Simulation summary

Q: What does r2SCAN+rVV10 give for orthorhombic LiCrVTe3 [#36]?
A: The ρ is 6.06 g/cm3, the formation energy ΔEcp relative to the most competing phases is 33 meV per atom, the E_coh is 3.64 eV atom⁻¹ and the electronic density of states at the Fermi level N(EF) is 0.23 per eV per atom.

Task: estimate the DFT (r2SCAN) result for rhombohedral PaO2F [#166].
Answer: r2SCAN electronic dielectric constant 4.96

Task: estimate the hybrid DFT (HSE06) result for rhombohedral Sr2Pb(PO4)2 [#160].
Answer: calculated energy band gap 5.87 eV

Task: estimate the DFT (r2SCAN) result for rhombohedral ZrTi4N5 [#166].
Answer: formation energy from the elements -1.91 eV atom⁻¹

Task: estimate the DFT (r2SCAN) result for hexagonal Nb3S7 [#174].
Answer: S p character at EF 60 %

Task: estimate the DFT (PBE) result for B19 MoIr [Pmma].
Answer: formation energy from the elements -0.33 eV atom⁻¹

Q: What does DFT (r2SCAN) give for antiperovskite Y3TlC?
A: The formation energy from the elements is -0.64 eV atom⁻¹.

Q: What does r2SCAN+rVV10 give for rhombohedral potassium magnesium carbonate [#166]?
A: The shear modulus is 26.6 GPa and the elastic modulus is 70.8 GPa.

Q: What does hybrid DFT (HSE06) give for orthorhombic InAlP2 [#33]?
A: The calculated energy band gap is 2.51 eV.
When In0.5Al0.5P (zincblende random alloy, F-43m) is measured, the smallest direct gap is 2.6 eV (film, low-temperature optical absorption).

Q: What does DFT (PBE) give for KB5C [Ima2]?
A: The formation energy from the elements is -0.11 eV atom⁻¹.

Q: What does r2SCAN+D4 give for orthorhombic CNCl3 [#19]?
A: The magnetization M is 0.00 μB per atom.

Q: What does r2SCAN+U give for monoclinic CaV2O4 [#14]?
A: The atomic volume is 10.6 Å³ per atom.
Experimentally, CaV2O4 (Pnma) has a volume of 10.54 Å³/atom (diffraction).

Task: estimate the a learned potential, which relaxed it where DFT didn't result for cubic V2SiN4 [#227].
Answer: MLIP-relaxed volume 9.24 Å³ per atom, MLIP formation energy of the MLIP-relaxed structure -0.882 eV atom⁻¹ and MLIP hull distance at the MLIP-optimized geometry 223 meV per atom

Q: What does DFT (r2SCAN) give for hexagonal GdRuBe4 [#187]?
A: The magnetization M is 1.32 μB per atom.

Q: What does r2SCAN+rVV10 give for orthorhombic Tl5Tm2Bi3Te10 [#63]?
A: The shear modulus is 16 GPa and the elastic modulus is 42 GPa.

Task: estimate the r2SCAN+D4 result for hexagonal Cd3AsSe4Br [#186].
Answer: ρ 5.39 g/cm3 and formation energy ΔEcp relative to the most competing phases 25 meV per atom

Task: estimate the HSEsol result for trigonal RbAgHgTe2 [#156].
Answer: formation energy from the elements -0.53 eV atom⁻¹

Q: What does DFT (r2SCAN) give for trigonal NaLu2PS2 [#164]?
A: The magnetization M is 0.00 μB per atom.

Task: estimate the r2SCAN+U result for NaMn2F6 [R3] (remark: the magnetic order is undecided).
Answer: maximum atomic magnetic moment μ_max 4.25 μB, magnetisation μ0M 0.00 T and magnetic energy difference ΔE = E_other − EFM (lowest-energy other order) -3 meV per magnetic atom

Task: estimate the DFT (r2SCAN) result for hexagonal Th2Os3Ir3Si4 [#191] (spin polarisation off).
Answer: ρ 14.35 g/cm3, E_coh 7.15 eV atom⁻¹ and electronic density of states at the Fermi level N(EF) 0.433 per eV per atom

Q: What does r2SCAN+rVV10 give for rhombohedral actinium oxychloride [#166]?
A: The bulk modulus is 33 GPa.

Task: estimate the DFT (PBE) result for rhombohedral Cs3Cu3As2 [#166].
Answer: magnetization M 0.00 μB per atom

Task: estimate the r2SCAN+U result for triclinic TiICl2 [#2].
Answer: calculated energy band gap 1.79 eV

Q: What does r2SCAN+rVV10 give for monoclinic ThCl2F2 [#13]?
A: The atomic volume is 19.9 Å³ per atom.